Calculated properties

monoclinic Mg<sub>3</sub>Ga<sub>2</sub>SnO<sub>8</sub> (Cm), Al atom occupying a Mg lattice site (site 1 of 3), substitution level 1/6; r²SCAN; substitution energy -0.10 eV
hexagonal Sc<sub>2</sub>Co<sub>3</sub>Ge (P6<sub>3</sub>/mmc); AM05; volume 13.5 Å³/atom
Sc4SnC2Sb (P-6m2), neutral Sb vacancy, 32-atom cell; SOGGA11; density of states within about 0.4 eV of the Fermi level 0.383 states/eV per atom
InAlN2 (Pmm2), Cd substituting for In (site 1 of 2), 1 in 12; r²SCAN; lattice constant a 3.270 Å; lattice constant b 10.19 Å; lattice constant c 4.605 Å; mean distance from the doped site to its 4 nearest neighbours 2.210 Å; change in volume per atom 0.022 %
orthorhombic TeSeO<sub>4</sub> (Pmc2<sub>1</sub>); LAK (remark: doubtful: it includes the strain energy of another functional's geometry); energy of mixing from SeO2 and TeO2 in the Pmc21 structure -6.678 meV/atom
tetragonal RhPdZnGa (P4mm), (110) surface plane, slab thickness = 12.9 Å; HSE; work function 4.78 eV
trigonal Pt<sub>7</sub>Cu<sub>2</sub> (P-31m), Au atom occupying a Cu lattice site, substitution level 1/6; r²SCAN; lattice constant a 4.754 Å; lattice constant c 6.791 Å; mean distance from the doped site to its 12 nearest neighbours 2.770 Å; change in volume per atom 1.343 %
A15 Nb<sub>3</sub>Pt, Ca atom occupying a Pt lattice site, substitution level 1/8; HSE; substitution energy 5.60 eV
Fe4Co6AlGa (C2/m); MACE-MPA-0 (machine-learned potential); bulk modulus 194 GPa
rhombohedral MoNiAl<sub>10</sub> (R-3), Li atom occupying a Ni lattice site, substitution level 1/4; BEEF-vdW (remark: doubtful: it includes the strain energy of another functional's geometry); substitution energy 0.37 eV
rhombohedral Sc<sub>4</sub>Pt<sub>2</sub>AuAg (R-3m), (11-20) surface plane, slab thickness = 9.3 Å; MACE-MPA-0 (machine-learned potential); surface energy 0.95 J/m2
monoclinic CuIn<sub>2</sub>Se<sub>3</sub>Cl (Cm), (010) surface plane, slab thickness = 8.2 Å; DFT-LDA; computed smallest direct gap 0.462 eV
HfTiGe (P4/nmm), neutral Hf vacancy, 24-atom cell, from the pure elements; r2SCAN-L (remark: doubtful: it includes the strain energy of another functional's geometry); formation energy 3.62 eV
rhombohedral Sc<sub>2</sub>NiZn<sub>3</sub> (R-3m), neutral Sc antisite on the Zn site, simulation box of 24 atoms; GGA-PBEsol; density of states within about 0.4 eV of the Fermi level 0.844 states/eV per atom
Sc2Pd2Ga (Immm); SevenNet-0 (machine-learned potential); volume 18.5 Å³/atom
cubic ordered Zr<sub>0.5</sub>Ti<sub>0.5</sub>Zn<sub>2</sub> (F-43m), neutral Zr-site vacancy, simulation box of 24 atoms; AM05; density of states within about 0.4 eV of the Fermi level 0.873 states/eV per atom; spin polarisation near the Fermi level -3.14 %; largest spin moment on one atom 0.683 μB
orthorhombic Ca<sub>4</sub>PdN<sub>2</sub> (Cmcm), Ba atom occupying a Ca lattice site (4-fold site), substitution level 1/16; DD-r2SCANH; computed widest gap near the Fermi level 1.012 eV; computed gap between filled and empty levels 1.012 eV
orthorhombic ZrFe<sub>12</sub> (Immm), neutral Fe-site vacancy (site 3 of 3), 26-atom host supercell, Fe-rich regime; SevenNet-l3i5 (machine-learned potential); formation energy 1.09 eV
tetragonal LaAu<sub>2</sub>GaSn (P4/nmm); r2SCAN+SOC; density of states within about 0.2 eV of the Fermi level 0.351 states/eV per atom
monoclinic CaScCuSe<sub>3</sub> (P2<sub>1</sub>/m), (001) surface plane, slab thickness = 16.9 Å; HSE; electron affinity 4.14 eV
epsilon-indium monoselenide (P-6m2), two-dimensional (2D) nanosheet, 2-layer slab; DFT-LDA; computed band gap 0.90 eV; vs expt.: InSe (P-6m2): optical gap 1.9 eV (film, 2 layers, 300 K, photoluminescence)
monoclinic K<sub>2</sub>PbSn<sub>2</sub>Se<sub>4</sub> (C2/m); r²SCAN (remark: doubtful); hole mass (harmonic mean over directions) 0.318 m_e
ZnHg3S2Se2 (C2); Stillinger-Weber (force field); volume 25.2 Å³/atom
hexagonal Y<sub>6</sub>Ga<sub>2</sub>Al (P-62m), (10-10) surface plane, slab thickness = 6.7 Å; BEEF-vdW; work function 3.10 eV
tetragonal CaZnGa<sub>3</sub> (I4mm), (100) surface plane, slab thickness = 8.3 Å; HSE (remark: doubtful: it includes the strain energy of another functional's geometry); surface energy 0.85 J/m2
tetragonal Ti<sub>3</sub>WRu<sub>2</sub> (P4/mmm); MS0; density of states within about 0.2 eV of the Fermi level 0.570 states/eV per atom
tetragonal Sr<sub>2</sub>PtPd<sub>3</sub>Al<sub>4</sub> (P-4m2); r²SCAN (remark: doubtful: the k-mesh, or the interpolation on it, may be too coarse); lattice constant a 4.441 Å; lattice constant c 10.13 Å
orthorhombic Mg<sub>2</sub>Rh (Cmcm); MS-PBEl; density of states within about 0.4 eV of the Fermi level 0.292 states/eV per atom
hexagonal Ti<sub>4</sub>C<sub>3</sub>Bi (P6<sub>3</sub>/mmc); GFN1-xTB (tight binding); shear modulus (Hill average) 62.22 GPa; Young's modulus (Hill average) 166.2 GPa; elastic constant C11 281.1 GPa; elastic constant C12 116.4 GPa; elastic constant C13 114.5 GPa; elastic constant C33 264.0 GPa
YTi2Ir2, (100) film, about 8 Å thick (on the ordered crystal's own axes); GGA-PBEsol; density of states within about 0.2 eV of the Fermi level 1.282 states/eV per atom
TaIrSi (Pnma), Mn substituting for Ta, 1 in 8; GGA-PBEsol; substitution energy 1.54 eV
hexagonal HfZr<sub>2</sub> (P6/mmm), (10-10) surface plane, slab thickness = 12.9 Å; HSE; work function 3.17 eV